AgScO2 (P63/mmc)
functional: DFT-r2SCAN
pressure dependence ∂νi/∂P of the highest-frequency vibration: 6.2 cm-1/GPa
mode Grüneisen parameter γ of the highest optical phonon: 1.22
lowest mode Grüneisen parameter γi, excluding modes below 50 cm-1: -1.0
bulk modulus (K): 133 GPa

Ca2ZnN2 (I4/mmm)
functional: DFT-r2SCAN
pressure dependence ∂νi/∂P of the highest-frequency vibration: 5.2 cm-1/GPa
mode Grüneisen parameter γ of the highest optical phonon: 0.66
lowest mode Grüneisen parameter γi, excluding modes below 50 cm-1: -0.31
bulk modulus (K): 87 GPa

α′-gallium sesquisulfide (Cc)
functional: DFT-r2SCAN
pressure dependence ∂νi/∂P of the highest-frequency vibration: 3.2 cm-1/GPa
mode Grüneisen parameter γ of the highest optical phonon: 0.29
lowest mode Grüneisen parameter γi, excluding modes below 50 cm-1: -0.1
bulk modulus (K): 36 GPa
experiment: bulk modulus 47 GPa (powder, high-pressure X-ray diffraction)

mitrofanovite Pt3Te4
functional: r²SCAN+rVV10
pressure dependence ∂νi/∂P of the highest-frequency vibration: 2.9 cm-1/GPa
mode Grüneisen parameter γ of the highest optical phonon: 0.89
lowest mode Grüneisen parameter γi, excluding modes below 50 cm-1: 0.15
bulk modulus (K): 54 GPa

MgCd4Te5 (I-4m2)
functional: r²SCAN+rVV10
pressure dependence ∂νi/∂P of the highest-frequency vibration: 7.5 cm-1/GPa
mode Grüneisen parameter γ of the highest optical phonon: 1.15
lowest mode Grüneisen parameter γi, excluding modes below 50 cm-1: 1.15
bulk modulus (K): 42 GPa

L12 lanthanum tristannide (Pm-3m)
functional: DFT-r2SCAN
pressure dependence ∂νi/∂P of the highest-frequency vibration: 4.5 cm-1/GPa
mode Grüneisen parameter γ of the highest optical phonon: 1.90
lowest mode Grüneisen parameter γi, excluding modes below 50 cm-1: 1.9
bulk modulus (K): 59 GPa
experiment: bulk modulus 51.5 GPa (295 K, from elastic constants of the neutron phonon dispersion)

WRu3 (P-6m2)
functional: DFT-r2SCAN
pressure dependence ∂νi/∂P of the highest-frequency vibration: 1.7 cm-1/GPa
mode Grüneisen parameter γ of the highest optical phonon: 2.58
lowest mode Grüneisen parameter γi, excluding modes below 50 cm-1: 1.62
bulk modulus (K): 326 GPa

Hf2Hg (I4/mmm)
functional: DFT-r2SCAN
pressure dependence ∂νi/∂P of the highest-frequency vibration: 1.8 cm-1/GPa
mode Grüneisen parameter γ of the highest optical phonon: 1.40
lowest mode Grüneisen parameter γi, excluding modes below 50 cm-1: 1.4
bulk modulus (K): 123 GPa

MgAg2In (Fm-3m)
functional: DFT-r2SCAN
pressure dependence ∂νi/∂P of the highest-frequency vibration: 5.4 cm-1/GPa
mode Grüneisen parameter γ of the highest optical phonon: 2.11
lowest mode Grüneisen parameter γi, excluding modes below 50 cm-1: 2.11
bulk modulus (K): 79 GPa

mu-Nb6Co7 (R-3m)
functional: DFT-r2SCAN
pressure dependence ∂νi/∂P of the highest-frequency vibration: 3.2 cm-1/GPa
mode Grüneisen parameter γ of the highest optical phonon: 1.96
lowest mode Grüneisen parameter γi, excluding modes below 50 cm-1: 1.1
bulk modulus (K): 199 GPa

6H-zinc(II) selenide (P6_3mc)
functional: DFT-r2SCAN
pressure dependence ∂νi/∂P of the highest-frequency vibration: 4.4 cm-1/GPa
mode Grüneisen parameter γ of the highest optical phonon: 1.18
lowest mode Grüneisen parameter γi, excluding modes below 50 cm-1: -1.3
bulk modulus (K): 65 GPa
experiment: ZnSe (zincblende, F-43m): bulk modulus 62.4 GPa

Sr3Si2B6O16 (P-1)
functional: DFT-r2SCAN
pressure dependence ∂νi/∂P of the highest-frequency vibration: 5.5 cm-1/GPa
mode Grüneisen parameter γ of the highest optical phonon: 0.37
lowest mode Grüneisen parameter γi, excluding modes below 50 cm-1: -0.1
bulk modulus (K): 92 GPa

Cr3Si-type Nb3Sb
functional: DFT-r2SCAN
pressure dependence ∂νi/∂P of the highest-frequency vibration: 3.0 cm-1/GPa
mode Grüneisen parameter γ of the highest optical phonon: 2.22
lowest mode Grüneisen parameter γi, excluding modes below 50 cm-1: 1.5
bulk modulus (K): 180 GPa

Bi3AsTe3S3 (R3m)
functional: r²SCAN+rVV10
pressure dependence ∂νi/∂P of the highest-frequency vibration: 4.0 cm-1/GPa
mode Grüneisen parameter γ of the highest optical phonon: 0.49
lowest mode Grüneisen parameter γi, excluding modes below 50 cm-1: -0.17
bulk modulus (K): 30 GPa

Pr2MgNi2 (P4/mbm)
functional: DFT-r2SCAN
pressure dependence ∂νi/∂P of the highest-frequency vibration: 3.5 cm-1/GPa
mode Grüneisen parameter γ of the highest optical phonon: 0.99
lowest mode Grüneisen parameter γi, excluding modes below 50 cm-1: 0.4
bulk modulus (K): 62 GPa

Co21Ge2B6 (Fm-3m)
functional: DFT-r2SCAN
pressure dependence ∂νi/∂P of the highest-frequency vibration: 4.2 cm-1/GPa
mode Grüneisen parameter γ of the highest optical phonon: 1.73
lowest mode Grüneisen parameter γi, excluding modes below 50 cm-1: -0.15
bulk modulus (K): 237 GPa

NbMnGe (P-62m)
functional: DFT-r2SCAN
pressure dependence ∂νi/∂P of the highest-frequency vibration: 3.0 cm-1/GPa
mode Grüneisen parameter γ of the highest optical phonon: 1.50
lowest mode Grüneisen parameter γi, excluding modes below 50 cm-1: 0.8
bulk modulus (K): 152 GPa

CaNi4O8 (R-3m)
functional: r²SCAN+U
pressure dependence ∂νi/∂P of the highest-frequency vibration: 2.4 cm-1/GPa
mode Grüneisen parameter γ of the highest optical phonon: 0.36
lowest mode Grüneisen parameter γi, excluding modes below 50 cm-1: -0.06
bulk modulus (K): 99 GPa

V2O3 (C2/c)
functional: r²SCAN+U
pressure dependence ∂νi/∂P of the highest-frequency vibration: 4.0 cm-1/GPa
mode Grüneisen parameter γ of the highest optical phonon: 1.33
lowest mode Grüneisen parameter γi, excluding modes below 50 cm-1: -0.54
bulk modulus (K): 215 GPa
experiment: V2O3 (α-Al2O3 type (trigonal), R-3c): bulk modulus 165.79 GPa (single crystal, 273 K, isothermal, Hill average, ultrasonic pulse)

θ-tantalum mononitride
functional: DFT-r2SCAN
pressure dependence ∂νi/∂P of the highest-frequency vibration: 3.5 cm-1/GPa
mode Grüneisen parameter γ of the highest optical phonon: 2.27
lowest mode Grüneisen parameter γi, excluding modes below 50 cm-1: 1.7
bulk modulus (K): 359 GPa
experiment: bulk modulus 369 GPa (powder, synchrotron XRD in a diamond anvil cell to 41 GPa)

3C-silicon carbide (F-43m)
functional: DFT-r2SCAN
pressure dependence ∂νi/∂P of the highest-frequency vibration: 4.0 cm-1/GPa
mode Grüneisen parameter γ of the highest optical phonon: 1.13
lowest mode Grüneisen parameter γi, excluding modes below 50 cm-1: 1.13
bulk modulus (K): 227 GPa
experiment: bulk modulus 225 GPa (β (3C), 298 K, from elastic constants)

Sr3HfRuO7 (I4mm)
functional: DFT-r2SCAN
pressure dependence ∂νi/∂P of the highest-frequency vibration: 7.0 cm-1/GPa
mode Grüneisen parameter γ of the highest optical phonon: 1.46
lowest mode Grüneisen parameter γi, excluding modes below 50 cm-1: -1.8
bulk modulus (K): 150 GPa

IrGe4 (P3_121)
functional: DFT-r2SCAN
pressure dependence ∂νi/∂P of the highest-frequency vibration: 2.5 cm-1/GPa
mode Grüneisen parameter γ of the highest optical phonon: 1.18
lowest mode Grüneisen parameter γi, excluding modes below 50 cm-1: 0.8
bulk modulus (K): 123 GPa

Ag2Cr2SbS6 (C2/m)
functional: DFT-r2SCAN
pressure dependence ∂νi/∂P of the highest-frequency vibration: 8.7 cm-1/GPa
mode Grüneisen parameter γ of the highest optical phonon: 1.12
lowest mode Grüneisen parameter γi, excluding modes below 50 cm-1: -2.0
bulk modulus (K): 50 GPa